{"compound": "cubic perovskite AlO3Y", "system": "7.5 GPa", "method": "PBE0@PBE", "computed direct gap E_g,dir [eV]": 6.124}
{"compound": "rhombohedral AuBr2Na", "space_group": "R-3m", "system": "0.5 GPa", "method": "HSE06@PBE", "computed direct gap E_g,dir [eV]": 2.029}
{"compound": "cubic ordered In0.75Ga0.25P", "space_group": "P-43m", "system": "uniaxially strained by -3% along [111], zero transverse strain", "method": "GLLB-SC", "computed direct gap E_g,dir [eV]": 1.731, "lab value": "In0.75Ga0.25P (P63mc): band gap 1.6 eV (nanostructure, 10 K, photoluminescence assigned to band-to-band emission)"}
{"compound": "tetragonal BiKO6Zr2", "space_group": "P4/mmm", "method": "HSE06@PBE", "computed direct gap E_g,dir [eV]": 4.164}
{"compound": "cubic LiO3Ta", "space_group": "Pm-3m", "method": "HSE06@PBE", "computed direct gap E_g,dir [eV]": 4.917, "lab value": "LiO3Ta (R3c): smallest direct gap 4.9 eV (298 K)"}
{"compound": "GeSb2SeTe3", "system": "sheet, +0.5% biaxial strain in its plane", "method": "HSE06@PBE", "computed direct gap E_g,dir [eV]": 0.755}
{"compound": "cubic ordered Ti0.5Hf0.5O2", "space_group": "F-43m", "system": "constrained to the GeHfO4 lattice", "method": "PBE", "computed direct gap E_g,dir [eV]": 4.232}
{"compound": "CuPt-ordered GaAlAs2", "space_group": "R3m", "method": "HSE06@PBE", "computed direct gap E_g,dir [eV]": 1.614}
{"compound": "CdTe", "system": "ε_biax = +0.5% in the (110) plane", "method": "PBE", "computed direct gap E_g,dir [eV]": 0.484, "lab value": "unstrained CdTe (F-43m): band gap 1.44 eV"}
{"compound": "trigonal GeSi2", "space_group": "P-3m1", "method": "LDA", "computed direct gap E_g,dir [eV]": 0.875}
{"compound": "hexagonal GaN", "space_group": "P63/mmc", "system": "3 GPa", "method": "LDA (VWN)", "computed direct gap E_g,dir [eV]": 1.761, "lab value": "GaN (wurtzite, P63mc) at ambient pressure: band gap 3.4 eV (optical)"}
{"compound": "monoclinic GeO6Si2", "space_group": "C2", "system": "+2% biaxial strain in (001), no Poisson relaxation", "method": "PBEsol", "computed direct gap E_g,dir [eV]": 4.808}
{"compound": "orthorhombic ordered Ge0.25Si0.75", "space_group": "Pmc21", "method": "HSE06", "computed direct gap E_g,dir [eV]": 1.001}
{"compound": "orthorhombic Cd3SSeTe", "space_group": "Imm2", "system": "ε_biax = +2% in the (001) plane", "method": "PW91", "computed direct gap E_g,dir [eV]": 0.449}
{"compound": "Ga2InPAs2", "space_group": "I-4m2", "method": "r2SCAN", "computed direct gap E_g,dir [eV]": 0.887}
{"compound": "β-N4Si3", "method": "PBE+D3(BJ)", "computed direct gap E_g,dir [eV]": 4.353, "lab value": "N4Si3 (c (cubic), Fd-3m): band gap 4.8 eV"}